Simulation summary

Q: What does PBE+D3 give for AlGaAsSb (P3m1) (+1.2% uniaxial strain along [1-100])?
A: The strain energy is 0.923 meV atom⁻¹ and the uniaxial stress σ (positive in tension) is 0.977 GPa.

Q: What does r²SCAN give for VTi3Si2Ge2 (Pmmm) (at 4 GPa)?
A: The V/N is 14 Å³ per atom.

Task: estimate the GW (G0W0@PBE) result for AlN (Fm-3m).
Answer: calculated smallest valence-to-conduction band gap at the same k-point 7.566 eV
Experimentally, AlN (F-43m) has a smallest direct gap of 5.93 eV (film, spectroscopic ellipsometry).

Q: What does r²SCAN give for RuWC (R3m)?
A: The heat of formation is 0.2 eV per atom.

Task: estimate the GLLB-SC result for NbInBa4O8 (C2/m) (at 12 GPa).
Answer: hole effective mass m_h* harmonically averaged over directions 1.568 m₀

Q: What does SevenNet-l3i5 (machine-learned potential) give for SiPb (I-4m2) (remark: doubtful: the cell is unstable against strain in DFT)?
A: The c44 is 4.51 GPa, the Poisson's ratio ν_H in the Hill approximation is 0.402, the polycrystalline P-wave velocity is 2.920 km s⁻¹, the polycrystalline transverse sound velocity is 1.182 km s⁻¹ and the θ_D^el is 135.3 K.

Task: estimate the GGA-PBEsol result for NbTaLi2O6 (R-3).
Answer: c13 104.9 GPa, c33 285.4 GPa, c44 111.3 GPa, Poisson's ratio ν_H in the Hill approximation 0.227, polycrystalline P-wave velocity 6.833 km s⁻¹ and polycrystalline transverse sound velocity 4.062 km s⁻¹

Q: What does rev-vdW-DF2 give for SnGeSeTe (Pm) (+1.6% uniaxial strain along [010])?
A: The maximum distance from Te to its first-shell neighbors is 3.519 Å and the ⟨ε_⊥⟩ is -0.581 %.

Q: What does GGA-PBEsol give for Ga2MgS4 (Cccm)?
A: The heat of formation is -0.8 eV per atom.

Task: estimate the GGA-PBEsol result for PbSi4CGe4 (R3m).
Answer: N(E) within ~0.2 eV of E_F 0.238 states/eV per atom

Task: estimate the PET-OMat-S (machine-learned potential) result for InGaPSb (Pmm2) (on the lattice of InGaPAs).
Answer: G_VRH 24.74 GPa and Young's modulus E in the Hill approximation 67.51 GPa

Task: estimate the revPBE result for L10 NiPt (P4/mmm) (remark: without LO-TO splitting).
Answer: ω_max(Γ) 230 cm-1

Q: What does GGA-PBEsol give for rock-salt AlP (Fm-3m)?
A: The N(E) within ~0.2 eV of E_F is 0.329 states/eV per atom, the avg. Fermi velocity v_F is 6.640 10⁵ m/s and the energy relative to wurtzite is 205.8 meV atom⁻¹.

Q: What does mBJ give for ordered AlAs0.5P0.5 (R3m)?
A: The calculated energy band gap is 2.1 eV.

Task: estimate the GGA-PBE result for Re3B (Cmcm) (-2.4% uniaxial strain along [100], other dimensions held) (remark: doubtful).
Answer: strain energy 14.49 meV atom⁻¹

Q: What does MACE-MPA-0 (machine-learned potential) give for SnPbCsCl5 (Fmmm)?
A: The V/N is 33 Å³ per atom.

Q: What does AM05 give for ordered Zr0.75Ti0.25O2 (Pm-3m)?
A: The V/N is 10 Å³ per atom.

Q: What does MACE-MPA-0 (machine-learned potential) give for Li4Mg2SiSn (Cmm2) (+1% uniaxial strain along [001])?
A: The V/N is 18 Å³ per atom.

Task: estimate the GGA-PBEsol result for ordered Ga0.5Al0.5N (P3m1) (on the lattice of InAlN2).
Answer: hole effective mass m_h* harmonically averaged over directions 0.486 m₀

Task: estimate the TPSS result for BiTiBaNaO6 (F-43m).
Answer: CBM effective mass 0.35 m₀

Q: What does optB88-vdW give for BN (P-6m2) (+2% biaxial strain in the (0001) plane) (remark: without LO-TO splitting)?
A: The ω_max(Γ) is 1254 cm-1.
As measured, unstrained BN (hexagonal, AA' stacking, P63/mmc) has a highest zone-centre phonon of 1366 cm⁻¹ (Raman spectroscopy).

Task: estimate the r²SCAN result for SnVS4 (P3m1) (-1.5% biaxial strain in the (0001) plane).
Answer: magnetic moment 0.2 μB per atom

Q: What does PET-MAD-S 1.6 (machine-learned potential) give for Na5RbS6 (Amm2)?
A: The heat of formation is -1.0 eV per atom.

Task: estimate the GGA-PBEsol result for B2 W0.5Mo0.5.
Answer: V/N 15 Å³ per atom

Task: estimate the PBE+D3(BJ) result for ReSTe (P63mc).
Answer: lowest Γ-point phonon frequency excluding acoustic modes (imaginary reported as negative) 23.97 cm-1

Q: What does TPSS give for NbTi2N3 (Immm) (remark: doubtful: it includes the strain energy of another functional's geometry)?
A: The relative energy E_rel (reference: Pmmm ordering) is -13.40 meV atom⁻¹.

Task: estimate the AM05 result for Nb3HfN4 (R-3m) (at 4 GPa).
Answer: N(E) within ~0.2 eV of E_F 0.389 states/eV per atom

Q: What does GGA-PBEsol give for AlGa2N3 (I-4m2)?
A: The θ_D^el is 682.3 K.

Task: estimate the GGA-PBE result for a 2D sheet of ordered InSe0.5S0.5 (+0.5% biaxial strain in its plane).
Answer: calculated smallest valence-to-conduction band gap at the same k-point 1.568 eV

Q: What does GGA-PBEsol give for Ag2H2OTe (Pm)?
A: The lowest Γ-point phonon frequency excluding acoustic modes (imaginary reported as negative) is -29.92 cm-1.

Q: What does GGA-PBEsol give for Hf3NbO8 (Pm-3m) (+3% biaxial strain in the (001) plane)?
A: The strain energy is 34.15 meV atom⁻¹ and the average in-plane stress (σ_xx + σ_yy)/2 (tensile > 0) is 17.23 GPa.

Task: estimate the GGA-PBE result for In2Ga2As3Sb (Cm).
Answer: unit-cell edge length a 14.21 Å, unit cell dimension b 4.289 Å, unit-cell parameter c 7.493 Å, ρ 5.282 g cm⁻³, mean nearest-neighbour distance 2.574 Å and angle between the a and c axes of the conventional cell 99.95 °